DFT results

We ran PBEsol on rhombohedral Ga₄BP₄Sb (R3m) (pressurized to 3 GPa) and found that its atomic volume is 19.1 Å³/atom.
When rhombohedral SnHfO₃ (R3m) is calculated with SevenNet-l3i5 (machine-learned potential), the atomic volume is 14.7 Å³/atom.
When orthorhombic AlZrZnSn (Pmmm) is calculated with r2SCAN, the atomic volume is 18.6 Å³/atom.
We ran PBEsol on monoclinic LuSc₂Co₃C₆ (C2) and found that its atomic volume is 10.5 Å³/atom.
We ran optB88-vdW on tetragonal Sr₂SeTe (P4/nmm) and found that its atomic volume is 39.4 Å³/atom.
When monoclinic Ag₂Ga₂S₃Te (C2) (-1.5% equibiaxial strain in (010)) is calculated with HSE06, the atomic volume is 23.5 Å³/atom.
We ran MACE-MPA-0 (machine-learned potential) on rhombohedral CrPbS₂ (R-3m) and found that its atomic volume is 22.7 Å³/atom.
We ran rigid-ion Morse (force field) on Li2SiO3 (Cmc21) and found that its atomic volume is 10.0 Å³/atom. Experimentally, it has a volume of 9.83 Å³/atom (298 K, diffraction).
When orthorhombic In₂GaAlAs₄ (Pmm2) is calculated with LDA, the atomic volume is 24.8 Å³/atom.
When zincblende indium monophosphide (F-43m) is calculated with r2SCAN, the atomic volume is 25.8 Å³/atom. Experimentally, InP (F-43m) has a volume of 25.27 Å³/atom (diffraction).
We ran r2SCAN-L on tetragonal Ca₂InGaN₂ (P4mm) (pressurized to 3 GPa) and found that its atomic volume is 16.5 Å³/atom.
We ran EAM (force field) on orthorhombic PdPt₃Ag₄ (C222) and found that its atomic volume is 15.3 Å³/atom.
We ran HISS on monoclinic Pb₅SnTe₆ (C2/m) (+0.75% equibiaxial strain in (100)) and found that its atomic volume is 34.2 Å³/atom.
We ran PET-MAD-S 1.6 (machine-learned potential) on Ta3AlC2 (P63/mmc) (at 8 GPa) and found that its atomic volume is 12.6 Å³/atom. In experiments on Ta3AlC2 (P63/mmc) at ambient pressure, the volume is 13.32 Å³/atom (293 K, diffraction).
We ran PET-MAD-S 1.6 (machine-learned potential) on monoclinic Mg₄Hg₂Se₄TeS (Cm) and found that its atomic volume is 27.9 Å³/atom.
We ran PBEsol on monoclinic InGaAl₂Sb₂As₂ (Cm) (+2.4% strain applied along the [010] axis) and found that its atomic volume is 27.2 Å³/atom.
When tetragonal ZrInAl₂ (P4/mmm) is calculated with r2SCAN, the atomic volume is 18.7 Å³/atom.
We ran SevenNet-0 (machine-learned potential) on cubic CuSnSb (F-43m) and found that its atomic volume is 23.6 Å³/atom.
We ran SG4 on Zn4GaGe (Pmmm) and found that its atomic volume is 15.5 Å³/atom.
We ran LDA on cubic CsK₃AuCl₃ (Pm-3m) (+1.5% equibiaxial strain in (111)) and found that its atomic volume is 32.9 Å³/atom.
When tetragonal MgSnZn₂Te₄ (I-4) is calculated with PET-OMAD-S (machine-learned potential), the atomic volume is 33.0 Å³/atom.
When orthorhombic FeSbS (Pmn2₁) is calculated with HSE06 (remark: doubtful), the atomic volume is 17.5 Å³/atom. Experimentally, FeSbS (P21/c) has a volume of 16.63 Å³/atom (diffraction).
When tetragonal Pt₈NiPd (P4/m) (-0.8% equibiaxial strain in (001)) is calculated with HSEsol (remark: doubtful), the atomic volume is 14.5 Å³/atom.
When Heusler LuAu₂In is calculated with TM, the atomic volume is 19.7 Å³/atom. When it is measured, the volume is 19.84 Å³/atom (diffraction).
We ran PBEsol on tetragonal Fr₂MoOI₅ (I4mm) (-4.5% strain applied along the [110] axis) (remark: not the ground state) and found that its atomic volume is 40.4 Å³/atom.
When monoclinic Hf₃NbPdIn (Pm) is calculated with PBEsol, the atomic volume is 19.2 Å³/atom.
When triclinic ZnPbSn₂P₃Sb (P1) (+1% equibiaxial strain in (100)) is calculated with GAM, the atomic volume is 29.5 Å³/atom.
We ran PBEsol on CsRb2KI4 (Cmmm) and found that its atomic volume is 48.8 Å³/atom.
We ran r2SCAN on rhombohedral Al₂GaB₆ (R-3m) and found that its atomic volume is 8.8 Å³/atom.
We ran PET-OMat-S (machine-learned potential) on trigonal Mn₂NiPt₉ (P-3m1) and found that its atomic volume is 14.9 Å³/atom.
When orthorhombic CaRuZn (Imma) is calculated with PBEsol, the atomic volume is 17.5 Å³/atom.
When orthorhombic ScAlN₂ (Pmmn) is calculated with r2SCAN, the atomic volume is 9.9 Å³/atom.